First-principles data

Formula & Symmetry & Case & Functional & Remark & Highest optical phonon frequency at Γ [1/cm] & experiment \\
\hline
tetragonal Fe2B & - & under 4 GPa pressure & r²SCAN & without LO-TO splitting & 591 & - \\
chalcopyrite CuGaTe2 & I-42d & +2% uniaxial strain along [100] & PET-OMat-S (machine-learned potential) & without LO-TO splitting & 194 & - \\
GaAlB3N5 & No. 160 & +0.75% isotropic strain within the (0001) plane & PBEsol & without LO-TO splitting & 1213 & - \\
CdN6 & No. 5 & - & PBEsol & without LO-TO splitting & 2173 & - \\
ordered PbS0.25Se0.5Te0.25 & No. 10 & +0.8% isotropic strain within the (001) plane & PBEsol & without LO-TO splitting & 162 & - \\
SiAsS & No. 2 & uniaxially strained by +2.4% along [100], zero transverse strain & rVV10 & without LO-TO splitting & 499 & - \\
TaB2 & Pmmn & - & r²SCAN & without LO-TO splitting & 725 & - \\
HgTe & F-43m & at 8 GPa & PBEsol & without LO-TO splitting & 145 & HgTe (zinc blende, F-43m): highest zone-centre phonon 116 cm⁻¹ (film, 1.5 K, resonant Raman scattering) \\
In4Ga2P3As3 & No. 156 & under 3 GPa pressure & PET-OMat-S (machine-learned potential) & without LO-TO splitting & 359 & - \\
BaRu2Cd & No. 166 & - & PET-OMat-S (machine-learned potential) & without LO-TO splitting & 235 & - \\
MgCu2In2S5 & No. 8 & +4.5% isotropic strain within the (010) plane & PBEsol & without LO-TO splitting & 340 & - \\
Ca2BiSbO6 & No. 12 & - & Hartree-Fock+SOC & without LO-TO splitting & 793 & - \\
rock-salt CaTe & Fm-3m & at 1.5 GPa & r²SCAN & without LO-TO splitting & 170 & - \\
NaLi2LaP2 & P-3m1 & - & LDA & without LO-TO splitting & 411 & - \\
Ta2NbNi & No. 123 & - & HSE06 & without LO-TO splitting & 238 & - \\
La2Al2Se & No. 166 & - & HSE06 & without LO-TO splitting & 405 & - \\